Simulation summary

At the PBE+D3(BJ) level, GaSbBr (space group P-3m1, #164) shows an energy of formation of -0.2 eV/atom.
According to r2SCAN meta-GGA, Cr3Si-type HgTi3 has an energy of formation of -0.1 eV/atom.
According to PET-OMAD-S (machine-learned potential), ordered W0.375Mo0.625N (space group Cm, #8) has an energy of formation of -0.6 eV/atom.
According to r2SCAN meta-GGA, AlB2-type Ni2Th has an energy of formation of -0.4 eV/atom.
At the DFT (PBE) level, Ni13La3B2 (space group P6/mmm, #191) shows an energy of formation of -0.4 eV/atom.
Experimentally, K2SnCl6 (Fm-3m) has a formation enthalpy of -1482 kJ/mol (powder, 298 K, experimental value quoted from the HSC Chemistry 8 database). At the DFT-LDA level, K2SnCl6 (space group Fm-3m) shows an energy of formation of -1.7 eV/atom.
At the DFT-LDA level, PbHgFe4 (space group P-6m2, #187) (remark: doubtful: it includes the strain energy of another functional's geometry) shows an energy of formation of 0.5 eV/atom.
According to DFT (PBE), ZnMn2PrP3 (space group Cmcm, #63) has an energy of formation of -0.6 eV/atom.
At the r2SCAN meta-GGA level, ZrWSi2O8 (space group Pm, #6) (remark: doubtful: it includes the strain energy of another functional's geometry) shows an energy of formation of -2.7 eV/atom.
According to PET-OMAD-S (machine-learned potential), GeBiTe2 (space group C2/m) (remark: doubtful: it relaxed to a cell whose proportions differ from the given one's by over 8%) has an energy of formation of -0.1 eV/atom.
According to DFT (PBE), WNbGeSi3 (space group Amm2, #38) has an energy of formation of -0.3 eV/atom.
According to DFT (PBE), DyFe6Ni6B6 (space group C2/m) has an energy of formation of -0.3 eV/atom.
According to r2SCAN meta-GGA, VTa3Se10 (space group Amm2, #38) has an energy of formation of -0.5 eV/atom.
At the PET-OMAD-S (machine-learned potential) level, Hf8C3N3 (space group C2/m) shows an energy of formation of -1.3 eV/atom.
At the LAK level, CuPtWTi (space group P4mm, #99) (remark: doubtful: it includes the strain energy of another functional's geometry) shows an energy of formation of -0.2 eV/atom.
At the DFT (PBE) level, O3-CoNaO2 (space group R-3m, #166) shows an energy of formation of -1.3 eV/atom.